Q: What does PBE give for Mg<sub>4</sub>O<sub>5</sub>Zn in C2/m (remark: without LO-TO splitting)?
A: The highest phonon wavenumber at q = 0 (without LO–TO splitting) is 567 cm^-1.

Measurements on CdAl2S4 (I-4) find a band gap of 3.82 eV (single crystal, 295 K, transmittance and reflectance).
Q: What does HSE03 give for thiogallate-type cadmium thioaluminate?
A: The calculated VBM–CBM gap is 3.61 eV.

Q: What does PBE give for a sheet of GeSSe (in-plane strain: +3%, biaxial)?
A: The calculated VBM–CBM gap is 0.31 eV.

Q: What does PBE give for Si<sub>4</sub>TiV in Amm2 (biaxial ε<sub>∥</sub> = +2.4%, (010) plane)?
A: The calculated VBM–CBM gap is 0.00 eV.

Q: What does MACE-MPA-0 (machine-learned potential) give for vanadium monoxide in Pm-3m?
A: The bulk modulus K is 139 GPa.

Q: What does HSE06@PBE give for C<sub>7</sub>Sn in P-43m (same cell size and shape as GeC<sub>7</sub>)?
A: The calculated minimum direct band gap is 2.310 eV.

Task: estimate the r2SCAN+D3(BJ)-ATM result for LiNbS<sub>3</sub> in R3c (biaxial ε<sub>∥</sub> = -4.5%, (0001) plane) (remark: doubtful).
Answer: electron effective mass m* 1.02 mₑ

Q: What does LDA give for LuN in Fm-3m (+1.6% biaxial strain in the (001) plane, other dimensions held)?
A: The electronic DOS in a window of about ±0.2 eV centered on the Fermi energy is 0.044 states/eV per atom, the energy difference ΔE with respect to the unstrained lattice is 9.066 meV/atom and the mean in-plane stress σ<sub>∥</sub> (positive = tensile) is 7.478 GPa.

Q: What does SCAN give for B2 ScAg in Pm-3m?
A: The electronic DOS in a window of about ±0.2 eV centered on the Fermi energy is 0.667 states/eV per atom and the mean Fermi speed is 5.679 10⁵ m/s.

Task: estimate the RPBE result for NiAs-type PtSn.
Answer: electronic DOS in a window of about ±0.2 eV centered on the Fermi energy 0.402 states/eV per atom and mean Fermi speed 9.080 10⁵ m/s

In the lab, unstrained AuMnSb (F-43m) shows an ordered moment of 4.2 μB (for Mn).
Q: What does LDA give for AuMnSb in P4/nmm (same cell size and shape as LiAuSb)?
A: The DOS spin polarization near E<sub>F</sub> is -31.02 % and the maximum atom-resolved spin moment is 3.103 μB.

Q: What does PBE+U give for Eu<sub>2</sub>Ge<sub>5</sub>Hg<sub>2</sub>Rh in Ibam?
A: The maximum atom-resolved spin moment is 6.740 μB.